Computed values

At the HSE06@PBE level, LaPS₄ [I-4] shows a calculated Eg of 2.37 eV.
According to GW (G0W0@PBEsol), Li2ZrN2 [P-3m1] (+0.8% biaxial strain in the (0001) plane) has a calculated Eg of 2.71 eV.
At the vdW-DF-cx level, CsCl-type MgAu (under uniaxial strain of -2.4% in the [001] direction, other dimensions fixed) shows a calculated Eg of 0.00 eV.
At the DFT-LDA level, 2H-AgCoO₂ shows a calculated Eg of 0.16 eV.
According to r2SCAN meta-GGA, Rb₃TaO₈ [I-42m] has a calculated Eg of 3.80 eV.
At the B3LYP level, ScCuS2 [P3m1] shows a calculated Eg of 2.12 eV. Experimentally, it has a band gap of 2.05 eV (powder, diffuse reflection spectroscopy).
At the r²SCAN+SOC level, ReAl₂ [P6₃/mmc] shows a calculated Eg of 0.00 eV.
According to HSE06 hybrid DFT, BaAlGeH [P3m1] (pressure: 8 GPa) has a calculated Eg of 1.12 eV.
According to GGA-PBE, TiC [Fm-3m] (on the lattice of ZrC) has a calculated Eg of 0.00 eV.
At the GGA-PBEsol level, ScInN2 [P4/mmm] (+2.4% shear strain between [001] and [110]) shows a calculated Eg of 0.57 eV.
According to r2SCAN meta-GGA, zinc-blende GaAs [F-43m] has a calculated Eg of 0.96 eV. When it is measured, the band gap is 1.42 eV (sphalerite, 298 K).
According to GGA-PBEsol, CaCP₂ [R-3m] has a calculated Eg of 0.69 eV.